## Al5NAs4 (space group No. 160)
DFT (r2SCAN) results
calculated energy band gap: 0.29 eV

## fluorite CaF2, -0.75% [111] uniaxial strain
hybrid DFT (HSE06) results
calculated direct gap E_g,dir: 9.686 eV
measured: unstrained CaF2 (Fm-3m): smallest direct gap = 12.1 eV (far-UV reflectance)

## Lu2AgSn (space group No. 225)
HSEsol results
density of states N(E) averaged over approximately E_F ± 0.2 eV: 0.618 states/eV per atom
Fermi velocity averaged over the Fermi surface: 4.713 10⁵ m/s

## BaMgAl3 (space group No. 119), +1% [100] uniaxial strain
hybrid DFT (HSE06) results
calculated energy band gap: 0.00 eV

## YAlN2 (space group P3m1), -0.5% biaxial strain in the (10-10) plane
DFT (r2SCAN) results
strain energy E_s: 0.567 meV atom⁻¹
average of the two in-plane principal stresses (tension taken as positive): -1.113 GPa

## YNiHgSn2 (space group No. 119)
hybrid DFT (HSE06) results
calculated energy band gap: 0.00 eV

## NbRuRhAl (space group No. 119)
DFT (r2SCAN) results
ρ_calc: 9.125 g/cm³
mean nearest-neighbour (NN) spacing: 2.684 Å
lattice constant a: 4.196 Å
c: 6.693 Å
⟨d_NN⟩ (Rh site, 12-fold coordination): 2.778 Å

## ZnCd4SSe4 (space group No. 44)
HISS results
mean atomic volume: 26.5 Å³ per atom

## MgCd3Te4 (space group No. 156)
DFT (r2SCAN) results
wavenumber of the lowest-lying optical phonon at the Brillouin zone centre (negative if imaginary): 24.39 cm-1
relative permittivity ε_r (electronic contribution, averaged over directions): 6.624
orientationally averaged refractive index in the long-wavelength limit: 2.574

## Ba2S3 (space group No. 2)
DFT (r2SCAN) results
relative permittivity ε_r (electronic contribution, averaged over directions): 5.585
orientationally averaged refractive index in the long-wavelength limit: 2.363

## HfFe5 (space group No. 216), +3.6% strain along [110], no Poisson relaxation
DFT (r2SCAN) results
calculated energy band gap: 0.00 eV

## Pd4AuSn (space group C2/m), -1.5% uniaxial strain along [001]
HSEsol results
mean atomic volume: 15.5 Å³ per atom

## Ni2AuCu (space group No. 12)
mBEEF results
spin polarization near E_F: -59.93 %
maximum site-projected spin moment: 0.667 μ_B

## PbMgCd2TeSSe2 (space group No. 1)
PET-OMat-S (machine-learned potential) results
polycrystalline transverse sound velocity: 1.340 km s⁻¹
Debye temperature derived from elastic moduli: 142.5 K

## AgMg2Ga (space group No. 160)
RPA@r2SCAN results
ΔH_f: -0.09 eV/atom

## Ag5Sn (space group No. 189)
DFT (r2SCAN) results
ρ_calc: 9.983 g/cm³
mean nearest-neighbour (NN) spacing: 2.942 Å
lattice constant a: 5.108 Å
c: 4.845 Å
⟨d_NN⟩ (Sn site, 12-fold coordination): 2.959 Å

## Pd2Ag2Al (space group No. 139), +4.5% [100]/[001] shear strain
WC results
calculated energy band gap: 0.00 eV

## SrTl2O2 (space group R-3m)
OFR2 results
calculated energy band gap: 1.68 eV

## MnTe (space group No. 36), -2.4% biaxial strain parallel to (100)
DFT (r2SCAN) results
magnetic moment per atom: 0.00 μB/atom

## SrGaN (space group No. 129), -2% [100] uniaxial strain
mBEEF results
mean atomic volume: 18.9 Å³ per atom

## LiCl (space group No. 194)
hybrid DFT (HSE06) results
calculated direct gap E_g,dir: 6.960 eV
measured: LiCl (Fm-3m): band gap = 9.4 eV

## Ti3Ge (space group No. 223)
DFT-PBEsol results
remark: without LO-TO splitting
ω_max(Γ): 331 cm-1

## Ge6S3Se2Te (space group No. 12)
DFT (r2SCAN) results
calculated energy band gap: 0.00 eV

## LaNi2As2 (space group No. 139), +1.5% biaxial strain parallel to (001)
DFT-PBEsol results
wavenumber of the lowest-lying optical phonon at the Brillouin zone centre (negative if imaginary): -42.58 cm-1

## SrLaAg2Ga2 (space group P-3m1), +1.2% uniaxial strain along [11-20]
PET-OMAD-S (machine-learned potential) results
strain energy E_s: 0.816 meV atom⁻¹
uniaxial tensile stress (negative in compression): 0.870 GPa

## L12 TiRh3
DFT-PBEsol results
remark: without LO-TO splitting
ω_max(Γ): 225 cm-1

## La4O (space group Pm-3m)
optB88-vdW results
ΔH_f: -1.25 eV/atom

## CaPtP (space group No. 187)
DFT-PBEsol results
ΔH_f: -1.15 eV/atom

## Bi3SbS4O4 (space group No. 38)
DFT (r2SCAN) results
ρ_calc: 7.009 g/cm³
mean nearest-neighbour (NN) spacing: 2.196 Å
lattice constant a: 5.515 Å
length of lattice vector b: 5.516 Å
c: 14.66 Å
average nearest-neighbor distance around Bi (CN = 4): 2.364 Å

## Ti7Ge (space group Pm-3), on the lattice of V7Ge
DFT (r2SCAN) results
density of states N(E) averaged over approximately E_F ± 0.2 eV: 1.314 states/eV per atom

## SbPTeSe2 (space group No. 8)
r2SCAN+D3(BJ) results
wavenumber of the lowest-lying optical phonon at the Brillouin zone centre (negative if imaginary): -91.11 cm-1

## TaWNb2C4 (space group Pmm2)
r2SCAN-L results
ΔH_f: -0.24 eV/atom